C₁₀H₁₂N₄O₅Se (P1, #1) | LDA (remark: doubtful) | directionally averaged hole effective mass (harmonic mean): 4.021 m_0
K₂CaTa₂O₇ (I4/mmm, #139) | HLE17 (remark: doubtful) | directionally averaged hole effective mass (harmonic mean): 2.587 m_0
wurtzite-derived BeSiN₂, under biaxial strain of -0.75% in the (001) plane | r2SCAN | directionally averaged hole effective mass (harmonic mean): 0.825 m_0 | strain energy per atom: 1.980 meV atom⁻¹ | half-trace of the in-plane stress tensor (compression negative): -4.701 GPa
SrHfGe₂O₆ (F4̄3m, #216) | r²SCAN+rVV10 (remark: doubtful) | directionally averaged hole effective mass (harmonic mean): 1.329 m_0
BaNa₂GeSSe₃ (Cm, #8), under biaxial strain of +2% in the (001) plane | GLLB-SC | directionally averaged hole effective mass (harmonic mean): 1.209 m_0
BiScO3 (R3m) | LAK | directionally averaged hole effective mass (harmonic mean): 2.552 m_0
RbAsS₃ (Immm, #71) | mBJ | directionally averaged hole effective mass (harmonic mean): 1.569 m_0
Ni2SiO4 (Fd-3m), at 5 GPa | r2SCAN | directionally averaged hole effective mass (harmonic mean): 1.353 m_0 | largest local spin magnetic moment μ_spin: 1.659 μB; vs lab value: Ni2SiO4 (Pnma) at ambient pressure: ordered moment 2.08 μB (for Ni, 2 K, neutron powder diffraction)
Cs₄CdSc₂Cl₁₂ (R3̄m, #166) | HSE06 (remark: doubtful) | directionally averaged hole effective mass (harmonic mean): 1.991 m_0
2H-AlP, under biaxial strain of -0.75% in the (0001) plane | PBEsol | directionally averaged hole effective mass (harmonic mean): 0.435 m_0 | strain energy per atom: 1.363 meV atom⁻¹ | half-trace of the in-plane stress tensor (compression negative): -1.434 GPa
perovskite CsCaH₃ (Pm3̄m, #221) | PBEsol+SOC | directionally averaged hole effective mass (harmonic mean): 0.814 m_0
SrSi4O9 (C2) | AM05 (remark: doubtful) | directionally averaged hole effective mass (harmonic mean): 2.204 m_0
OCl₂ (I4₁/amd, #141), at 1 GPa | vdW-DF2 | directionally averaged hole effective mass (harmonic mean): 1.688 m_0
MgSnCl6 (P312) | PBEsol | directionally averaged hole effective mass (harmonic mean): 0.985 m_0 | isotropic shear modulus μ (Hill approximation): 19.00 GPa | Hill Young's modulus E_H: 48.20 GPa | elastic constant C11: 57.21 GPa | elastic constant C12: 21.72 GPa
Sc₂GeO₅ (C2/c, #15), under uniaxial strain of +2% in the [010] direction | WC (remark: doubtful) | directionally averaged hole effective mass (harmonic mean): 2.634 m_0
beta-WO₃ (Pbcn, #60), +3.6% [001] uniaxial strain, lateral dimensions fixed | r2SCAN (remark: doubtful) | directionally averaged hole effective mass (harmonic mean): 1.720 m_0